A 2D sheet of As2 Sb2 Se3 Te3 was studied in GGA-PBEsol (remark: doubtful), where its electron affinity equals 4.71 eV.
Within SCAN, hexagonal GeSb4Te7 [P-3m1] (remark: doubtful: the gap is so narrow that the bands may be crossed or inverted) is found to have a computed bandgap of 0.09 eV. As measured, GeSb4Te7 (amorphous) has an optical gap of 0.5 eV (film, optical transmission).
Within SevenNet-l3i5 (machine-learned potential), B2 nitinol is found to have a V/N of 13.5 Å3/atom. Measurements on TiNi (P21/m) find a volume of 13.68 Å³/atom (diffraction).
Within LDA, AgPbSi (silver lead silicide) [P6_3/mmc] (remark: doubtful) is found to have a density of states within about 0.2 eV of the Fermi energy of 0.401 states/eV per atom.
rock-salt scandium nitride [Fm-3m] ((001)-plane biaxial strain: +1.5%) was studied in B3LYP, where its computed bandgap equals 1.36 eV. Experimentally, unstrained ScN (rock salt, Fm-3m) has a band gap of 1.2 eV (ARPES).
Al4 As3 N1 [P-43m] (with the lattice vectors of Ga4As3N) was studied in r²SCAN, where its computed lowest direct bandgap equals 0.312 eV.
HfWO5 (hafnium tungsten oxide) [Pmc2_1] (with the lattice vectors of TiWO5) was studied in r²SCAN (remark: doubtful), where its hole conductivity effective mass (directional harmonic mean) equals 4.220 mₑ.
Sn3Ge3Si6N16 [P1] (-2.25% biaxial strain in the (010) plane, other dimensions held) was studied in r²SCAN, where its energy difference ΔE with respect to the unstrained lattice equals 19.74 meV/atom and its half-trace of the in-plane stress tensor (compression negative) equals -11.42 GPa.
Nb1 S3 Se2 Ta2 Te3 W1 [P3m1] (-3% biaxial strain in (0001), no Poisson relaxation) was studied in r²SCAN, where its density of states within about 0.4 eV of the Fermi energy equals 0.656 states/eV per atom.
yttrium (Y) [Fm-3m] (under 6 GPa pressure) was studied in MEAM (force field), where its V/N equals 30.0 Å3/atom. Experiment gives Y (P63/mmc) at ambient pressure a volume of 33.01 Å³/atom (diffraction).
Within PBEsol0, Ce2 O8 P1 Ta1 [Cm] is found to have a net magnetic moment μ of 0.17 μB/atom.
Within AM05, CaSrSn2O6 [P4/mmm] (remark: doubtful: it includes the strain energy of another functional's geometry) is found to have a formation energy from the elements of -2.10 eV/atom.
indium phosphide (InP) was studied in mBJ, where its computed bandgap equals 1.39 eV. As measured, it has a band gap of 1.35 eV (cubic (-43m)).
MnCoB8 (manganese cobalt boride) [P2/m] ((001)-plane biaxial strain: +3%) was studied in rSCAN, where its computed bandgap equals 0.00 eV.
Within rSCAN, Hf2VC3 (hafnium vanadium carbide) [P2_1/m] is found to have a density of states within about 0.4 eV of the Fermi energy of 0.311 states/eV per atom.
Br1 Cl1 Tl2 [P4mm] was studied in PET-MAD-S 1.6 (machine-learned potential), where its formation energy from the elements equals -1.14 eV/atom.
Within WC, marcasite-type iron diselenide (+2% biaxial strain in (010), no Poisson relaxation) is found to have an energy difference ΔE with respect to the unstrained lattice of 13.37 meV/atom and a half-trace of the in-plane stress tensor (compression negative) of 6.250 GPa.
Within rev-vdW-DF2, Ga4 S1 Se3 [P3m1] ((0001)-plane biaxial strain: -4.5%) is found to have an effective mass of electrons of 0.38 mₑ.
YAgTe2 [P-421m] (+2% uniaxial strain along [110]) was studied in PBE0@PBE, where its computed lowest direct bandgap equals 2.300 eV.
Within GGA-PBEsol, intermetallic Mn2Cu3 [C2/m] ((001)-plane biaxial strain: +1%) is found to have a density of states within about 0.2 eV of the Fermi energy of 0.731 states/eV per atom, a spin polarisation of the electronic states near the Fermi level of -28.62 %, a max. atomic spin moment m_s of 3.067 μ_B, an energy difference ΔE with respect to the unstrained lattice of 0.987 meV/atom and a half-trace of the in-plane stress tensor (compression negative) of 1.411 GPa.
GaAlSb2 [R3m] (-0.75% uniaxial strain along [0001]) was studied in LDA, where its computed lowest direct bandgap equals 0.331 eV.
HfNbN2 (hafnium niobium nitride) [P-6m2] was studied in GGA-PBE, where its formation energy from the elements equals -1.36 eV/atom.
Within GGA-PBEsol, intermetallic WMo [Cmme] ((001)-plane biaxial strain: -0.75%) is found to have a density of states within about 0.2 eV of the Fermi energy of 0.544 states/eV per atom, a Fermi velocity averaged over the Fermi surface of 7.480 10⁵ m/s, an energy difference ΔE with respect to the unstrained lattice of 3.121 meV/atom and a half-trace of the in-plane stress tensor (compression negative) of -3.970 GPa.
A 2D sheet of Bi1 Sb1 Se1 Te2 was studied in LDA (remark: doubtful), where its electron affinity equals 4.85 eV.